formula, space group, functional, remark, result, experiment
YbAgSb, Pnma, DFT (r2SCAN), -, resistivity times mean free path along worst axis 129 ×10⁻¹⁶ Ω m², -
La2Au4InGe3, P-4m2, DFT (r2SCAN), -, nearest neighbours (Au–Ge) 2.50 Å; nearest neighbours (Au–In) 2.74 Å; nearest neighbours (La–Ge) 3.33 Å, -
NbFeRuPt, Pmmm, DFT (r2SCAN), -, field gradient Vzz (Ru) -5.39 ×10²¹ V/m²; field gradient's asymmetry (Ru) 0.83; quadrupole coupling size (Ru) 60.0 MHz; highest NQR line (Ru) 16.3 MHz, -
Zr3Pd4Ga4, Immm, DFT (r2SCAN), -, volume 17 Å³ per atom, -
Ta6MnFe5, Immm, DFT (r2SCAN), -, magnetisation 0.33 T; spin polarisation at Fermi level 67 %, -
La3Ge5, P-62c, DFT (r2SCAN), -, volume 25 Å³ per atom, -
La2ON, R-3m, DFT (r2SCAN), -, elastic constant (C11) 222 GPa; elastic constant (C12) 85.6 GPa; elastic constant (C13) 92.4 GPa; elastic constant (C33) 204 GPa; elastic constant (C44) 73.5 GPa; elastic constant (C14) 9.7 GPa, -
LiSr2BiO, P4/mmm, DFT (r2SCAN), -, energy above hull 70 meV/atom; cohesive energy 3.78 eV/atom; density 5.63 g/cm³; formation energy with spin-orbit coupling -1.710 eV/atom, -
Rb5BrCl4, C2/m, r2SCAN+rVV10, -, volume 36 Å³ per atom, -
Tl2AgTaS4, P2_1/c, r2SCAN+rVV10, -, hole mass (at 7° from c) 0.44 m_e; hole mass (at 7° from the normal to the bc plane) 2.2 m_e; hole mass (along b) 3.1 m_e, -
NH4ZrF5·H2O, P2_1/c, r2SCAN+rVV10, -, elastic constant (C46) 5.7 GPa, -
Ru(HF2)F4, P-1, r2SCAN+rVV10, -, electron mass (at 10° from [101]) 42 m_e, -
CaAgIn, P-62m, DFT (r2SCAN), -, width of hyperbolic range 0.00 eV; mean interband ε2 from 800 to 2500 nm 35, -
AgAu2F8, P-1, r2SCAN+rVV10, -, shear modulus 9.8 GPa; Young's modulus 26.9 GPa; Poisson ratio 0.38; density 6.92 g/cm³; hydrostatic bulk modulus 34.4 GPa; universal anisotropy index 6.3, -
Li3AmSb2, P-3m1, DFT (r2SCAN), -, nearest neighbours (Li–Sb) 2.76 Å; nearest neighbours (Li–Li) 2.87 Å; nearest neighbours (Am–Sb) 3.23 Å, -
Ca2ScF7, P2_1/c, DFT (r2SCAN), -, shear modulus 40.2 GPa; Young's modulus 104 GPa; Poisson ratio 0.30; density 3.56 g/cm³; hydrostatic bulk modulus 83.2 GPa; universal anisotropy index 0.14, -
Ca13Pd2, P-1, DFT (r2SCAN), -, elastic constant (C45) 0.7 GPa; elastic constant (C46) -1.0 GPa; elastic constant (C56) 0.7 GPa, -
Zn2Ga2Sn, I4/mmm, DFT (r2SCAN), -, colour CIELAB (L*) 93; colour CIELAB (a*) 0.00; colour CIELAB (b*) 1; colour CIELAB (C*) 1, -
RbSm(CO3)2, C2/c, r2SCAN shifted to the HSE06 gap, 4f levels left out, onset of direct absorption at 1 per μm 6.84 eV; calculated onset above band gap 0.73 eV; onset of direct absorption at 10 per μm 7.52 eV; direct absorption at 589 nm 0.00 per μm; efficiency of an ideal solar cell 0.5 μm thick by direct absorption 0.0 %, -
K3YBi2Se6, C2/m, r2SCAN+rVV10 shifted to the HSE06 gap, -, refractive index at 589 nm (perpendicular to the ab plane) 2.76; refractive index at 589 nm (along a) 3.18; refractive index at 589 nm (along b) 3.18, -
CdPt3O6, Cmmm, DFT (r2SCAN), -, electron mass (along c) 1.9 m_e; electron mass (along a) 3.6 m_e; electron mass (along b) 4.1 m_e, -
Cs2AlPu3O12, R-3m, hybrid DFT (HSE06), -, calculated least direct gap 2.60 eV, -
terlinguaite (Hg2OCl), -, DFT (r2SCAN), -, elastic constant (C11) 75.8 GPa; elastic constant (C12) 37.2 GPa; elastic constant (C13) 39.3 GPa; elastic constant (C22) 96.7 GPa; elastic constant (C23) 47.3 GPa; elastic constant (C33) 80.4 GPa, -
Na2PtCl6, P2_1/c, DFT (r2SCAN), -, nearest neighbours (Pt–Cl) 2.33 Å; nearest neighbours (Na–Cl) 2.82 Å, -
Ba4NdMn3O12, R-3m, hybrid DFT (HSE06), 4f levels left out, calculated band gap 0.0 eV, -
LaYIrO6, P-31c, DFT (r2SCAN), -, net magnetic moment 0.0 μB per atom, -
C17H13F5N2O2, P-1, r2SCAN+rVV10, -, "electrons per atom (filled shells, C 2p) 2.6; band centre from the valence band top (filled shells, C 2p) -5.20 eV; electrons per atom (filled shells, H 1s) 0.7; band centre from the valence band top (filled shells, H 1s) -5.65 eV; electrons per atom (filled shells, O 2p) 4.7; band centre from the valence band top (filled shells, O 2p) -3.19 eV", -
Cs2FeO4 (cesium ferrate), Pnma, r2SCAN+U, -, elastic constant (C11) 40.4 GPa; elastic constant (C12) 18.8 GPa; elastic constant (C13) 18.2 GPa; elastic constant (C22) 44.1 GPa; elastic constant (C23) 17.7 GPa; elastic constant (C33) 40.5 GPa, -
C2H3KN4O4, P2_1/c, r2SCAN+rVV10, -, volume 11 Å³ per atom, "volume = 11.22 Å³/atom (296 K, diffraction)"
La2CdO2Se2, P4_2/nmc, DFT (r2SCAN), -, energy above hull 0.0 meV/atom; cohesive energy 5.47 eV/atom; density 6.18 g/cm³, "density = 6.239 g/cm³ (tetragonal, calculated from X-ray cell)"
In(NH3)2F3, C2/m, r2SCAN+rVV10, -, energy above hull 0.0 meV/atom; cohesive energy 3.68 eV/atom; density 3.10 g/cm³, -
monoclinic lead phosphate, -, r2SCAN+rVV10, -, energy above hull 0.0 meV/atom; cohesive energy 5.13 eV/atom; density 7.56 g/cm³; formation energy with spin-orbit coupling -2.029 eV/atom, "density = 7.45 g/cm³, formation enthalpy = -620.3 kcal/mol (single crystal, 298 K)"